Computed values

Q: What does PET-OMat-S (machine-learned potential) give for ordered NiGe0.25Si0.75 (Pm) (uniaxial [001] strain of +1.6%)?
A: The cell volume per atom is 12.5 Å³ per atom.

Q: What does PBE give for PbHf2SiO8 (P3m1)?
A: The calculated minimum direct band gap is 1.495 eV.

Q: What does PBEsol give for nitratine (NaNO3) (R-3c)?
A: The modulus of rigidity (Hill average) is 13.51 GPa, the Hill-averaged Young's modulus is 35.20 GPa, the elastic constant C11 is 62.57 GPa, the elastic constant C12 is 23.97 GPa and the elastic constant C13 is 20.06 GPa.
In the lab, NaNO3 (R-3c) shows a shear modulus of 12 GPa (nitratine, single crystal, 298 K, isotropic average), a C11 of 56.8 GPa (by ultrasonic pulse echo, on a single crystal), a C12 of 21.01 GPa (ultrasonic) and a C13 of 19.3 GPa (nitratine, single crystal, 298 K).

Q: What does PBE give for MoRe (P3m1) (pressurized to 16 GPa)?
A: The unit-cell edge length a is 2.737 angstrom, the lattice parameter c is 9.065 angstrom, the density ρ is 15.94 g/cm3, the mean distance to the closest neighbouring atom is 2.711 angstrom, the min. Mo–1NN distance is 2.737 angstrom and the distance from Mo to its farthest first-shell neighbor is 2.830 angstrom.

Task: estimate the SevenNet-0 (machine-learned potential) result for delafossite CuRhO2 (R-3m) ((0001) biaxial strain, ε = +3%).
Answer: E(ε) − E(0) 12.00 meV atom⁻¹ and half-trace of the in-plane stress tensor (compression negative) 4.981 GPa

Task: estimate the LDA result for cubic perovskite KMgF3 (Pm-3m).
Answer: cell volume per atom 11.9 Å³ per atom
Experiment gives KMgF3 (Pm-3m) a volume of 12.70 Å³/atom (diffraction).

Task: estimate the PBEsol result for InAl2As3 (C222).
Answer: average electron effective mass 0.08 m0

Task: estimate the rev-vdW-DF2 result for BiSbSe2Te (P2/m).
Answer: directional harmonic mean hole mass ⟨1/m_h*⟩⁻¹ 0.152 m0

Task: estimate the PBE result for CaZn5O6 (Cm).
Answer: cell volume per atom 13.2 Å³ per atom

Q: What does r²SCAN give for NbTi3Si2Ge2 (Pmmm)?
A: The heat of formation is -0.44 eV atom⁻¹.

Task: estimate the rSCAN result for ScBN2 (R3m) (remark: doubtful).
Answer: directional harmonic mean hole mass ⟨1/m_h*⟩⁻¹ 0.733 m0

Task: estimate the BLYP+D3(BJ) result for ordered GaSe0.5S0.5 (P63mc) ((0001) biaxial strain, ε = -0.5%).
Answer: cell volume per atom 22.8 Å³ per atom